formula & symmetry & system & theory & result & expt. \\
\hline
Cu2AlGaSe4 & I-4 & - & DFT (PBE) & computed largest gap near E$_{F}$ 0.388 eV; computed HOMO-LUMO gap 0.388 eV & CuAl0.5Ga0.5Se2 (alloy): band gap 2.21 eV (single crystal, 10 K, from A exciton series, wavelength-modulated reflectivity) \\
Al$_{3}$As$_{3}$InP & Amm2, #38 & - & HSEsol & computed largest gap near E$_{F}$ 1.966 eV; computed HOMO-LUMO gap 1.966 eV & - \\
AlCu$_{2}$GaO$_{4}$ & P-3m1, #164 & neutral Vac$_{\mathrm{Ga}}$ center, 32 atoms/cell & AM05 & computed largest gap near E$_{F}$ 1.518 eV; computed HOMO-LUMO gap 0.000 eV & undoped CuAl0.5Ga0.5O2 (alloy, R-3m): band gap 2.84 eV (optical absorption) \\
Al$_{2}$As$_{3}$In & C222, #21 & P$_{\mathrm{As}}$ center (next to 3 Al and 1 In), substituted fraction x = 1/12 & WC & computed largest gap near E$_{F}$ 1.049 eV; computed HOMO-LUMO gap 1.049 eV & - \\
FeO$_{3}$Sb & R3m, #160 & - & hybrid DFT (HSE06) & computed largest gap near E$_{F}$ 3.429 eV; computed HOMO-LUMO gap 3.429 eV; maximum spin magnetic moment on a single atom 4.139 Bohr magnetons & - \\
Cd$_{6}$S$_{3}$SeTe$_{2}$ & P3m1, #156 & Zn$_{\mathrm{Cd}}$ center (site 3 of 6), substituted fraction x = 1/18 & B3LYP & computed largest gap near E$_{F}$ 0.966 eV; computed HOMO-LUMO gap 0.966 eV & - \\
gamma-AlHO$_{2}$ & Cmc2$_{1}$, #36 & biaxially strained by +0.8% in the (010) plane & rev-vdW-DF2 & computed largest gap near E$_{F}$ 5.198 eV; computed HOMO-LUMO gap 5.198 eV & - \\
Al$_{2}$Ga$_{3}$N$_{5}$ & R3m, #160 & - & HSEsol & computed largest gap near E$_{F}$ 3.620 eV; computed HOMO-LUMO gap 3.620 eV & Al0.4Ga0.6N (alloy, wurtzite, P63mc): band gap 4.22 eV (film, 295 K, optical transmission) \\
Al3SbP2 & Cc & neutral Sb vacancy, 36-atom cell & DFT (PBE) & computed largest gap near E$_{F}$ 0.731 eV; computed HOMO-LUMO gap 0.000 eV & - \\
molybdenum(IV) selenide (MoSe$_{2}$) & - & nanosheet, in-plane strain ε$_{xx}$ = ε$_{yy}$ = -1% & HSE06@PBE & computed largest gap near E$_{F}$ 2.061 eV; computed HOMO-LUMO gap 2.061 eV & - \\
InGa3Se2S2 & P3m1 & - & r2SCAN+D3(BJ) & computed largest gap near E$_{F}$ 1.168 eV; computed HOMO-LUMO gap 1.168 eV & - \\
AlGaN$_{3}$Sc & I4mm, #107 & biaxially strained by -2% in the (001) plane & DFT (PBE) & computed largest gap near E$_{F}$ 0.750 eV; computed HOMO-LUMO gap 0.750 eV & - \\
2H-SiC & P63mc & - & RPBE & computed largest gap near E$_{F}$ 2.396 eV; computed HOMO-LUMO gap 2.396 eV & band gap 3.2 eV (2H) \\
aluminum monophosphide (AlP) & Imm2, #44 & S$_{\mathrm{P}}$ center, -1% biaxial strain in the (110) plane, 1/16 doping & PBEsol+D3 & computed largest gap near E$_{F}$ 1.241 eV; computed HOMO-LUMO gap 0.000 eV & undoped AlP (zincblende, F-43m): band gap 2.45 eV (298 K, indirect) \\
InAlSb2 & P-4m2 & neutral Al-on-In antisite, 32-atom cell & DFT-LDA & computed largest gap near E$_{F}$ 0.476 eV; computed HOMO-LUMO gap 0.476 eV & - \\
Pb$_{3}$S$_{2}$Se & P-3m1, #164 & - & optB86b-vdW & computed largest gap near E$_{F}$ 0.253 eV; computed HOMO-LUMO gap 0.253 eV & - \\